| compound | symmetry | system | lab value | method | remark | result |
|---|---|---|---|---|---|---|
| 2H-tungsten disulfide | P6_3/mmc | two-dimensional crystal, 3 layers | WS2 (R3m): ionisation energy = 5.74 eV (film, 1 layer) | optB88-vdW | - | ionization potential (IP) 5.4 eV |
| ordered YAl2.5In0.5 | I4/mmm | - | - | PET-MAD-S 1.6 (machine-learned potential) | - | polycrystalline transverse sound velocity 3.469 km s⁻¹; Debye temperature Θ_D from the average sound velocity 419.3 K |
| β-Ga2Se3 | Cc | - | band gap = 1.98 eV (β, 300 K, electrical) | HSE06@PBE | - | calculated band-gap energy 1.8 eV |
| Hf3SeS5 | P31m | - | Hf3SeS5 (alloy, P-3m1): band gap = 1.73 eV (300 K, optical absorption edge) | LDA | - | calculated band-gap energy 0.6 eV |
| CoCu(10-10) slab | P-3m1 | 8.7 Å film | - | RPBE | - | density of states N(E) averaged over approximately E_F ± 0.2 eV 0.688 states/eV per atom; spin polarisation of the electronic states near the Fermi level -51.82 %; maximum spin magnetic moment on a single atom 1.812 μ_B |
| Hf6CoNi3Si6 | Cm | - | - | optB88-vdW | doubtful: it includes the strain energy of another functional's geometry | formation energy -0.8 eV/atom |
| ordered In0.25Ga0.25Al0.5As0.5Sb0.5 | Pm | under +1.2% of biaxial strain in the (001) plane (on the ordered crystal's own axes) | - | PBE | - | calculated E_LUMO − E_HOMO 0.000 eV |
| hcp silver(0001) slab | P6_3/mmc | 12.0 Å film | Ag (Fm-3m): mean surface energy = 1.14 J/m² (crystal-vapour) | MEAM (force field) | - | E_surf 0.8 J m-2 |